DFT results

When unstrained Mn3Ge (D0_22, I4/mmm) is measured, the saturation moment per atom is 0.23 μB (298 K, composition Mn3.4Ge).
Q: What does MS-PBEl give for hexagonal Mn3Ge (+1.5% [0001] uniaxial strain)?
A: The magnetization M is 2.48 μ_B/atom.

Experiment gives unstrained CrFeCoGe (F-43m) a saturation moment per atom of 0.75 μB (polycrystal, 5 K, M(H) in a PPMS).
Q: What does HSE12s give for quaternary Heusler CrFeCoGe [F-43m] (+1.6% (001) biaxial strain, out-of-plane dimension fixed)?
A: The magnetization M is 1.49 μ_B/atom.

Q: What does PBE0-1/3 give for rhombohedral SrBiFeNbO6 [R3] (biaxially strained by -1.5% in the (0001) plane)?
A: The magnetization M is 0.40 μ_B/atom.

Task: estimate the r2SCAN meta-GGA result for tetragonal intermetallic ScTi2Cr3 [P4/mmm] (biaxially strained by +3.6% in the (001) plane) (remark: doubtful).
Answer: magnetization M 0.15 μ_B/atom

Q: What does r2SCAN meta-GGA give for Fe2Ir4Pt3 [C2/m] (on the lattice of Fe2Ir4Ni3)?
A: The magnetization M is 0.68 μ_B/atom.

Task: estimate the r2SCAN+D3(BJ)-ATM result for triclinic C10H8Cl2CuI2N2 [P-1].
Answer: magnetization M 0.04 μ_B/atom

Task: estimate the TM result for trigonal vanadium tin oxide (V2SnO6) [P-31m] (in the ferromagnetic phase).
Answer: magnetization M 0.22 μ_B/atom

Q: What does DFT (PBEsol) give for MnFe5Pd2 [Pmmm] (+1% biaxial strain in the (001) plane)?
A: The magnetization M is 2.21 μ_B/atom.

Task: estimate the DFT (PBEsol) result for orthorhombic iron lanthanum oxide (Fe2LaO) [Imma].
Answer: magnetization M 0.14 μ_B/atom

Q: What does r2SCAN meta-GGA give for tetragonal intermetallic Ta2WFe [P4/mmm] (in the ferromagnetic phase)?
A: The magnetization M is 0.23 μ_B/atom.

Q: What does PBEsol+SOC give for tetragonal intermetallic MnFeSn2 [P4/mmm] (remark: not the ground state)?
A: The magnetization M is 0.94 μ_B/atom.

Task: estimate the SCAN+rVV10 result for trigonal intermetallic Nb2Co [P-3m1] (lattice parameters set to Nb2Ru values).
Answer: magnetization M 0.49 μ_B/atom

Q: What does DFT-LDA give for trigonal cesium manganese fluoride (Cs2MnF6) [P-3m1] (biaxially strained by +1% in the (0001) plane)?
A: The magnetization M is 0.33 μ_B/atom.

Q: What does WC give for Ba2PdNiSb2 [P-6m2]?
A: The magnetization M is 0.06 μ_B/atom.

Q: What does r2SCAN+rVV10 give for rhombohedral intermetallic Pt2Cu2Mn [R-3m] (lattice parameters set to Pt2Cu2Al values)?
A: The magnetization M is 0.80 μ_B/atom.

Q: What does MS2 give for ZrMnRhGe [F-43m] (on the lattice of TiMnRhGe)?
A: The magnetization M is 0.00 μ_B/atom.

Experiment gives unstrained MnB (Cmcm) a saturation moment per atom of 0.77 μB (10 K, vibrating-sample magnetometry).
Task: estimate the optB88-vdW result for CrB-type MnB (biaxially strained by +1.6% in the (010) plane).
Answer: magnetization M 0.84 μ_B/atom

Q: What does r2SCAN meta-GGA give for V3Fe4 [I4/mmm] (+2% biaxial strain in the (001) plane, other dimensions held) (remark: doubtful)?
A: The magnetization M is 0.90 μ_B/atom.

When unstrained UAuSb2 (P4/nmm) is measured, the saturation moment per atom is 0.2 μB (1.9 K, spontaneous magnetization).
Q: What does DFT (PBEsol) give for tetragonal uranium gold antimonide (UAuSb2) [P4/nmm] (biaxially strained by +2% in the (001) plane)?
A: The magnetization M is 0.00 μ_B/atom.

In experiments on CoFe (Pm-3m), the saturation moment per atom is 2.5 μB (0 K).
Task: estimate the HSE12 result for orthorhombic intermetallic CoFe [Pmma] (remark: not the ground state).
Answer: magnetization M 2.42 μ_B/atom

Q: What does DFT (PBEsol) give for orthorhombic vanadium iron arsenide (VFeAs2) [Pmc21] (90-degree spiral spin configuration)?
A: The magnetization M is 0.00 μ_B/atom.

Q: What does HISS give for cubic intermetallic CrAl [Fd-3m] (+3% (110) biaxial strain, out-of-plane dimension fixed)?
A: The magnetization M is 0.00 μ_B/atom.

Task: estimate the LAK result for orthorhombic lead iron tantalum oxide (Pb2FeTaO6) [Pmm2] (+2% [001] uniaxial strain) (remark: not the ground state).
Answer: magnetization M 0.50 μ_B/atom

Task: estimate the r2SCAN meta-GGA result for rhombohedral intermetallic MnIr2In4 [R-3m] (remark: not the ground state).
Answer: magnetization M 0.51 μ_B/atom